Computed values

PBE+U run on NiCu4F7 (F-43m) finished: total magnetic moment per atom = 0.25 μB/atom
SevenNet-l3i5 (machine-learned potential) run on Mg2Na2CS (P4mm) finished: lowest q = 0 optical phonon frequency ν_opt (minus sign if imaginary) = 25.98 1/cm
DFT-PBE run on Pb2NI (R-3m) finished: density of states within about 0.2 eV of the Fermi energy = 0.143 states/eV per atom
MACE-MPA-0 (machine-learned potential) run on La2PbSnO6 (R-3) finished: formation energy = -2.53 eV per atom
DFT-PBEsol run on monoclinic NiP2 (C2/c) (remark: doubtful) finished: B_0 = 134 GPa
DFT-PBEsol run on ThSbTe (P4/nmm) finished: elastic tensor component C33 = 124.4 GPa, elastic tensor component C44 = 35.20 GPa, isotropic Poisson ratio (VRH) = 0.306, isotropic aggregate V_P = 3.675 km/s, polycrystalline transverse sound velocity = 1.941 km/s, Debye temperature from elastic constants = 210.6 K
DFT-PBEsol run on ordered HfSn0.5Si0.5O4 (P-1) finished: V/N = 11.1 Å³/atom
RPBE run on tantalum monoboride (TaB) (Fm-3m), fixed TaC cell finished: density of states within about 0.2 eV of the Fermi energy = 0.176 states/eV per atom, average v_F = 6.610 10⁵ m/s
DFT-PBEsol run on PdSrBaO3 (Imm2), under an applied pressure of 3 GPa finished: distance from barium to the furthest atom in its first coordination sphere = 2.770 angstrom, volumetric strain = -2.746 %
HSE06@PBE run on Zn5MgS6 (P3m1) finished: calculated minimum direct band gap = 3.638 eV
r2SCAN+rVV10 run on β-lead(II) oxide (Pbcm), applied [001]–[100] shear of +2.25% finished: calculated minimum direct band gap = 2.470 eV; vs measured: unstrained PbO (P4/nmm): smallest direct gap = 2.84 eV (300 K, optical absorption)
DFT-r2SCAN run on Li (Fm-3m) finished: V/N = 21.0 Å³/atom; vs measured: volume = 21.35 Å³/atom (diffraction)
DFT-PBEsol run on Ni2CoIrSi4 (Pm) finished: crystallographic density D_x = 8.071 g/cm^3, ⟨d_NN⟩ = 2.292 angstrom, lattice parameter along the a axis = 5.247 angstrom, unit-cell edge length b = 3.244 angstrom, unit cell dimension c = 5.813 angstrom, β (conventional cell) = 90.20 °
DFT-PBEsol run on SnZnTe2, sheet, +1.5% biaxial strain in its plane finished: electron band mass = 0.31 m_e
DFT-PBEsol run on CSi7 (R3), -0.8% (0001) biaxial strain finished: density of states within about 0.2 eV of the Fermi energy = 0.147 states/eV per atom, strain energy per atom = 1.364 meV atom⁻¹, half-trace of the in-plane stress tensor (compression negative) = -1.746 GPa
DFT (LDA) run on HfZr2VS8 (P3m1) finished: maximum atom-resolved spin moment = 1.169 Bohr magnetons
PET-MAD-S 1.6+D3(BJ) (machine-learned potential) run on ordered CaCl1.5Br0.5 (P3m1) finished: formation energy = -2.72 eV per atom
DFT (LDA) run on SnI2, sheet, on the lattice of GeI2 finished: lowest q = 0 optical phonon frequency ν_opt (minus sign if imaginary) = 76.26 1/cm
rev-vdW-DF2 run on Sn2Si4C3Ge3 (P3m1) finished: lattice parameter along the a axis = 3.138 angstrom, unit cell dimension c = 23.48 angstrom, crystallographic density D_x = 5.009 g/cm^3, ⟨d_NN⟩ = 2.182 angstrom
DFT-HSE06 run on lead selenide (PbSe), 2D slab, uniaxial strain of -1% in the sheet plane, transverse to the shortest primitive vector finished: IP = 4.60 eV
DFT-PBEsol run on Ge3Si (P3m1), +3.6% uniaxial strain along [11-20], other dimensions held finished: strain energy per atom = 12.51 meV atom⁻¹, uniaxial tensile stress (negative in compression) = 4.919 GPa
AM05 run on strontium digallide (SrGa2) (P6/mmm) finished: density of states within about 0.2 eV of the Fermi energy = 0.443 states/eV per atom, average v_F = 5.394 10⁵ m/s
DFT (LDA) run on MoNbN2 (Pmm2) finished: density of states within about 0.2 eV of the Fermi energy = 0.392 states/eV per atom
DFT-PBEsol run on MoCrC2 (P4/mmm) finished: formation energy = 0.11 eV per atom
TPSS run on aluminum (Al) (I4/mmm) (remark: doubtful: it includes the strain energy of another functional's geometry) finished: E − E_fcc = 82.46 meV atom⁻¹
DFT (LDA) run on Al2GaYN4 (C2/m) finished: V/N = 10.0 Å³/atom
DFT-PBEsol run on 14H-silicon carbide (P3m1), -3.6% (0001) biaxial strain finished: V/N = 9.7 Å³/atom; vs measured: unstrained SiC (P3m1): volume = 10.35 Å³/atom (diffraction)
PET-OMat-S (machine-learned potential) run on WC-type tungsten mononitride, fixed WC cell finished: Voigt–Reuss–Hill shear modulus = 117.6 GPa, Young's modulus (Voigt–Reuss–Hill average) = 315.5 GPa, elastic tensor component C11 = 525.9 GPa, elastic tensor component C12 = 176.2 GPa, elastic tensor component C13 = 259.1 GPa, elastic tensor component C33 = 566.5 GPa; vs measured: unstrained WN (phase not stated): Young's modulus = 390 GPa (single crystal)
PET-OMat-S (machine-learned potential) run on Au3Sb4Sn2 (P-3m1) (remark: without LO-TO splitting) finished: maximum zone-center phonon frequency (no LO-TO splitting) = 126 1/cm
DFT-PBEsol run on calcium-ferrite-type Co2CaO4, uniaxial [100] strain of -1% (remark: doubtful) finished: hole effective mass (harmonic mean over directions) = 7.017 m_e
WC run on ordered Zr0.25Hf0.75Si (Pm), under an applied pressure of 2 GPa finished: density of states within about 0.2 eV of the Fermi energy = 0.228 states/eV per atom
WC run on WTaS2Se2 (P3m1), +3% biaxial strain parallel to (0001), zero out-of-plane strain finished: density of states within about 0.2 eV of the Fermi energy = 0.434 states/eV per atom